Simulation summary

When a freestanding sheet of Hf2ZrTiSe8 [C2/m] (N = 3 layers) is calculated with HSE06+D3, the calculated band gap is 0.77 eV.
We ran DFT-LDA on the (100) surface of CoPdP [P4/nmm] (film thickness 3.6 Å) (remark: doubtful) and found that its work function is 5.13 eV.
When scandium(III) telluride (Sc2Te3) [Immm] is calculated with HSE06 hybrid DFT, the lattice constant a is 4.092 Å, the lattice parameter b is 5.837 Å, the c lattice constant is 12.79 Å, the density ρ is 5.137 g/cm^3, the average nearest-neighbor distance ⟨d_NN⟩ is 2.901 Å and the minimum interatomic distance is 2.899 Å. Experimentally, Sc2Te3 (hexagonal) has a density of 5.29 g/cm³ (298 K).
We ran r2SCAN meta-GGA on a neutral vacant N site (next to 3 Al and 2 Sc) in ScAl2N3 [P-6m2] (simulation box of 48 atoms) and found that its total magnetization of the cell is 1 μ_B and its largest atomic spin magnetic moment is 0.038 μ_B.
We ran r2SCAN+D3(BJ) on a sheet of Mo2S2SeTe [C2/m] (2 layers) and found that its electron effective mass is 0.60 m_e.
When LiAg4Zn4 [I4/mmm] is calculated with r2SCAN meta-GGA, the mean density of states in a window of roughly ±0.4 eV centred on E_F is 0.251 states/eV per atom.
We ran DFT (PBEsol) on Nb substituting for W in ordered ZrW0.5Mo1.5 [R-3m] (1 out of 4) and found that its substitution energy E_sub is 0.12 eV.
When CaIn2As2O7 [R32] is calculated with HSE12, the calculated maximum gap around the Fermi energy is 4.645 eV, the calculated energy separation between the highest filled and lowest empty states is 4.645 eV, the G_VRH is 13.71 GPa, the polycrystalline Young's modulus (Hill) is 38.00 GPa, the C11 is 110.5 GPa and the C12 is 73.16 GPa.
We ran HSE06 hybrid DFT on a neutral O interstitial in RaPtBiO6 [P312] (27-atom cell, from the pure elements) (remark: doubtful: it includes the strain energy of another functional's geometry) and found that its defect formation energy is 4.33 eV.
When a neutral vacant Au site in NaAu3HfTe4 [P-43m] (relative to the pure elements, supercell of 36 atoms) is calculated with DFT (PBEsol), the defect formation energy is 0.72 eV.
We ran DFT (PBEsol) on Al substituting for Si (next to 2 C) in SnSi4C2Ge3 [Cm] (1 out of 12) and found that its mean density of states in a window of roughly ±0.4 eV centred on E_F is 0.155 states/eV per atom.
We ran r2SCAN meta-GGA on a slab model of the (110) surface of RuNi2Cu2Al5 (film thickness ~8 Å, plane indexed on the ordered lattice, Pt replacing the outermost Al atoms) and found that its work function is 4.98 eV.
We ran DFT (PBEsol) on Ga substituting for In (site 2 of 2) in Mg12RhIn3 [P4/mmm] (1 out of 6) and found that its substitution energy E_sub is 0.08 eV.
We ran DFT (PBEsol) on Ba4Zn3CdO4S4 [Cm] and found that its mean nearest-neighbor distance d_NN(Cd) is 2.123 Å and its mean nearest-neighbor distance d_NN(Zn) is 1.886 Å.
We ran MS2 on Ca substituting for Ba in Ba2Mg17 [R-3m] (1 out of 4) and found that its mean density of states in a window of roughly ±0.4 eV centred on E_F is 0.501 states/eV per atom.
When Cl substituting for S (next to 4 Mg) in Mg3Cd3S2Se4 [P3m1] (1 out of 8) is calculated with HSE06 hybrid DFT (remark: doubtful: it includes the strain energy of another functional's geometry), the substitution energy E_sub is 1.32 eV.
We ran DFT (PBEsol) on the (0001) surface of TaIr3 [R-3m] (film thickness 11.1 Å) and found that its work function is 5.46 eV.
We ran r2SCAN meta-GGA on a neutral S antisite on the Sn site (site 1 of 3) in Pb2Sn3HgS6 [P1] (relative to the pure elements, supercell of 36 atoms) (remark: doubtful: it includes the strain energy of another functional's geometry) and found that its defect formation energy is 0.74 eV.
When N substituting for O (1-fold site) in BaH5O3Br [P4/nmm] (1 out of 12) is calculated with r2SCAN+D3(BJ)-ATM (remark: doubtful: the result may have an error that comes from the set-up or the analysis), the largest atomic spin magnetic moment is 0.297 μ_B.
We ran HSE06 hybrid DFT on the (100) surface of GaAl4As2Sb3 [I-4m2] (8.4 Å film) and found that its E_vac − E_CBM is 3.95 eV.
When the (110) surface of B2 ScAu (film thickness 9.5 Å) is calculated with PET-MAD-S 1.6 (machine-learned potential), the E_surf is 1.25 J/m².
We ran HSE06 hybrid DFT on the (10-10) surface of TaMoSi [P-62m] (17.9 Å film) (remark: doubtful: it includes the strain energy of another functional's geometry) and found that its E_surf is 3.05 J/m².
When SrPtPoO6 [P312] is calculated with r2SCAN meta-GGA, the volume is 15.0 Å3/atom.
We ran r2SCAN+rVV10 on a neutral vacant Zn site (site 1 of 3) in SrMg2Zn9 [C2/m] (relative to the pure elements, supercell of 36 atoms) and found that its defect formation energy is 0.59 eV.
When SmCuO2 [R-3m] is calculated with r2SCAN meta-GGA, the volume is 16.5 Å3/atom. Experiment gives SmCuO2 (R-3m) a volume of 16.51 Å³/atom (diffraction).
We ran r2SCAN meta-GGA on a neutral vacant Ni site (site 1 of 4) in Pd3Ni7 [C2/m] (simulation box of 30 atoms) and found that its mean density of states in a window of roughly ±0.4 eV centred on E_F is 1.128 states/eV per atom, its spin polarization ratio near the Fermi energy is -75.16 % and its largest atomic spin magnetic moment is 0.885 μ_B.
When the (010) surface of Ti4CoAl3 [Cm] (film thickness 6.0 Å) is calculated with r2SCAN meta-GGA, the mean density of states in a window of roughly ±0.2 eV centred on E_F is 0.903 states/eV per atom.
We ran PBEsol+DMFT on a neutral Al antisite on the Ir site in IrCo5Al2 [Amm2] (simulation box of 32 atoms) and found that its maximum long-time d-shell magnetic moment in the paramagnetic phase is 0.714 μ_B and its largest unscreened (instantaneous) d-shell local moment is 1.557 μ_B.
We ran PBEsol+DMFT on the (010) surface of TiAl2 [Pmmn] (3.7 Å film) and found that its maximum long-time d-shell magnetic moment in the paramagnetic phase is 0.325 μ_B, its largest unscreened (instantaneous) d-shell local moment is 1.707 μ_B and its quasiparticle mass enhancement factor m*/m_b is 1.212.
We ran PET-OMat-S (machine-learned potential) on Fe2CoB2 [P4/mbm] and found that its formation energy is -0.28 eV atom⁻¹.
When Cu2InSn [Pmmn] is calculated with DFT (PBEsol), the mean density of states in a window of roughly ±0.2 eV centred on E_F is 0.341 states/eV per atom.
We ran WC on the (100) surface of ZrTiGeSi3 [C2] (film thickness 6.5 Å) and found that its mean density of states in a window of roughly ±0.2 eV centred on E_F is 0.606 states/eV per atom.